compound & space group & measured & method & remark & result \\
\hline
RbBiO2 & C2/c & - & r²SCAN & - & high-frequency edge of the phonon DOS 595 cm-1; frequency of the highest longitudinal optical (LO) mode at the Γ point 593 cm-1; mean vibrational frequency 221 cm-1; Debye temperature from the mean lattice vibrational frequency 424 K; widest phononic band gap 32 cm-1; ZPVE 41.2 meV atom⁻¹ \\
CaAg2S2 & P-3m1 & - & r²SCAN & - & high-frequency edge of the phonon DOS 301 cm-1; frequency of the highest longitudinal optical (LO) mode at the Γ point 293 cm-1; mean vibrational frequency 147 cm-1; Debye temperature from the mean lattice vibrational frequency 281 K; widest phononic band gap 0 cm-1; ZPVE 27.3 meV atom⁻¹ \\
olivine-type Na$_{2}$ZnCl$_{4}$ & - & - & r²SCAN & - & high-frequency edge of the phonon DOS 329 cm-1; frequency of the highest longitudinal optical (LO) mode at the Γ point 329 cm-1; mean vibrational frequency 153 cm-1; Debye temperature from the mean lattice vibrational frequency 293 K; widest phononic band gap 32 cm-1; ZPVE 28.4 meV atom⁻¹ \\
strontium copper antimonide (SrCuSb) & P6$_{3}$/mmc & - & r²SCAN+rVV10 & may be too low, without LO-TO splitting & high-frequency edge of the phonon DOS 196 cm-1 \\
La3OsO7 & Cmcm & - & r²SCAN & - & high-frequency edge of the phonon DOS 755 cm-1; mean vibrational frequency 297 cm-1; Debye temperature from the mean lattice vibrational frequency 570 K; widest phononic band gap 26 cm-1; ZPVE 55.2 meV atom⁻¹; mass-specific isochoric heat capacity at 298 K 0.313 J/(g K) \\
lanthanum manganese gallium oxide (LaMn$_{3}$Ga$_{4}$O$_{12}$) & Im$\bar{3}$ & - & r²SCAN+U & - & high-frequency edge of the phonon DOS 683 cm-1; frequency of the highest longitudinal optical (LO) mode at the Γ point 663 cm-1; mean vibrational frequency 368 cm-1; Debye temperature from the mean lattice vibrational frequency 705 K; widest phononic band gap 0 cm-1; ZPVE 68.4 meV atom⁻¹ \\
CaRuO3 & Cmcm & Debye temperature = 607 K (polycrystal, calorimetric, low-temperature heat capacity) & r²SCAN & - & high-frequency edge of the phonon DOS 732 cm-1; frequency of the highest longitudinal optical (LO) mode at the Γ point 732 cm-1; mean vibrational frequency 356 cm-1; Debye temperature from the mean lattice vibrational frequency 683 K; widest phononic band gap 0 cm-1; ZPVE 66.2 meV atom⁻¹ \\
Zr-Cu-Zn compound ZrCu$_{2}$Zn & Fm$\bar{3}$m & - & r²SCAN & - & high-frequency edge of the phonon DOS 231 cm-1; mean vibrational frequency 148 cm-1; Debye temperature from the mean lattice vibrational frequency 284 K; widest phononic band gap 11 cm-1; ZPVE 27.5 meV atom⁻¹; mass-specific isochoric heat capacity at 298 K 0.335 J/(g K) \\
yttrium chromium oxide (Y$_{3}$CrO$_{6}$) & R$\bar{3}$ & - & r²SCAN+U & - & high-frequency edge of the phonon DOS 653 cm-1; frequency of the highest longitudinal optical (LO) mode at the Γ point 641 cm-1; mean vibrational frequency 343 cm-1; Debye temperature from the mean lattice vibrational frequency 658 K; widest phononic band gap 9 cm-1; ZPVE 63.8 meV atom⁻¹ \\
lanthanum aluminum iridium oxide (LaAlIrO$_{6}$) & P$\bar{3}$1c & - & r²SCAN & - & high-frequency edge of the phonon DOS 748 cm-1; mean vibrational frequency 381 cm-1; Debye temperature from the mean lattice vibrational frequency 730 K; widest phononic band gap 43 cm-1; ZPVE 70.8 meV atom⁻¹; mass-specific isochoric heat capacity at 298 K 0.365 J/(g K) \\
Ag2SiTe3 & Cc & - & r²SCAN+rVV10 & - & high-frequency edge of the phonon DOS 390 cm-1; frequency of the highest longitudinal optical (LO) mode at the Γ point 382 cm-1; mean vibrational frequency 130 cm-1; Debye temperature from the mean lattice vibrational frequency 250 K; widest phononic band gap 105 cm-1; ZPVE 24.2 meV atom⁻¹ \\
LiZnBO$_{3}$ & P$\bar{1}$ & - & r²SCAN & has imaginary modes & high-frequency edge of the phonon DOS 1398 cm-1; frequency of the highest longitudinal optical (LO) mode at the Γ point 1397 cm-1 \\
TaSbF$_{10}$ & P$\bar{1}$ & - & r²SCAN+rVV10 & - & high-frequency edge of the phonon DOS 773 cm-1; frequency of the highest longitudinal optical (LO) mode at the Γ point 773 cm-1; mean vibrational frequency 309 cm-1; Debye temperature from the mean lattice vibrational frequency 593 K; widest phononic band gap 156 cm-1; ZPVE 57.5 meV atom⁻¹ \\
AgVP$_{2}$Se$_{6}$ & P1 & - & r²SCAN+rVV10 & - & high-frequency edge of the phonon DOS 498 cm-1; mean vibrational frequency 186 cm-1; Debye temperature from the mean lattice vibrational frequency 356 K; widest phononic band gap 102 cm-1; ZPVE 34.5 meV atom⁻¹; mass-specific isochoric heat capacity at 298 K 0.328 J/(g K) \\
lithium calcium ruthenium oxide (LiCa$_{3}$RuO$_{6}$) & R$\bar{3}$c & - & r²SCAN & - & high-frequency edge of the phonon DOS 717 cm-1; mean vibrational frequency 326 cm-1; Debye temperature from the mean lattice vibrational frequency 625 K; widest phononic band gap 85 cm-1; ZPVE 60.6 meV atom⁻¹; mass-specific isochoric heat capacity at 298 K 0.677 J/(g K) \\
B3 BeTe & - & - & r²SCAN & - & high-frequency edge of the phonon DOS 537 cm-1; frequency of the highest longitudinal optical (LO) mode at the Γ point 496 cm-1; mean vibrational frequency 280 cm-1; Debye temperature from the mean lattice vibrational frequency 537 K; widest phononic band gap 251 cm-1; ZPVE 52.0 meV atom⁻¹ \\
lanthanum copper telluride (LaCuTe$_{2}$) & P2$_{1}$/c & - & r²SCAN+rVV10 & - & high-frequency edge of the phonon DOS 179 cm-1; frequency of the highest longitudinal optical (LO) mode at the Γ point 179 cm-1; mean vibrational frequency 104 cm-1; Debye temperature from the mean lattice vibrational frequency 200 K; widest phononic band gap 0 cm-1; ZPVE 19.4 meV atom⁻¹ \\
PrCrGe3 & P63/mmc & - & r²SCAN & may be too low, without LO-TO splitting & high-frequency edge of the phonon DOS 283 cm-1 \\
Rb$_{2}$SrP$_{2}$O$_{7}$ & C2/c & - & r²SCAN & - & high-frequency edge of the phonon DOS 1204 cm-1; frequency of the highest longitudinal optical (LO) mode at the Γ point 1204 cm-1; mean vibrational frequency 412 cm-1; Debye temperature from the mean lattice vibrational frequency 790 K; widest phononic band gap 156 cm-1; ZPVE 76.6 meV atom⁻¹ \\
manganese vanadium oxide (MnV$_{2}$O$_{5}$) & Cmcm & - & r²SCAN+U & - & high-frequency edge of the phonon DOS 794 cm-1; mean vibrational frequency 374 cm-1; Debye temperature from the mean lattice vibrational frequency 718 K; widest phononic band gap 0 cm-1; ZPVE 69.6 meV atom⁻¹; mass-specific isochoric heat capacity at 298 K 0.635 J/(g K) \\
GaOF & P4$_{1}$2$_{1}$2 & - & r²SCAN & - & high-frequency edge of the phonon DOS 819 cm-1; frequency of the highest longitudinal optical (LO) mode at the Γ point 819 cm-1; mean vibrational frequency 358 cm-1; Debye temperature from the mean lattice vibrational frequency 687 K; widest phononic band gap 107 cm-1; ZPVE 66.6 meV atom⁻¹ \\
Ba4SeS3 & P2/m & - & r²SCAN+rVV10 & - & high-frequency edge of the phonon DOS 262 cm-1; frequency of the highest longitudinal optical (LO) mode at the Γ point 262 cm-1; mean vibrational frequency 126 cm-1; Debye temperature from the mean lattice vibrational frequency 242 K; widest phononic band gap 0 cm-1; ZPVE 23.5 meV atom⁻¹ \\
SiC$_{2}$N$_{6}$H$_{12}$F$_{6}$ & C2/m & - & r²SCAN+rVV10 & - & high-frequency edge of the phonon DOS 3605 cm-1; frequency of the highest longitudinal optical (LO) mode at the Γ point 3603 cm-1; mean vibrational frequency 1087 cm-1; Debye temperature from the mean lattice vibrational frequency 2085 K; widest phononic band gap 1686 cm-1; ZPVE 202.2 meV atom⁻¹ \\
Ca$_{2}$(BO$_{3}$)Cl & P2$_{1}$/c & - & r²SCAN & - & high-frequency edge of the phonon DOS 1354 cm-1; frequency of the highest longitudinal optical (LO) mode at the Γ point 1354 cm-1; mean vibrational frequency 417 cm-1; Debye temperature from the mean lattice vibrational frequency 799 K; widest phononic band gap 264 cm-1; ZPVE 77.5 meV atom⁻¹ \\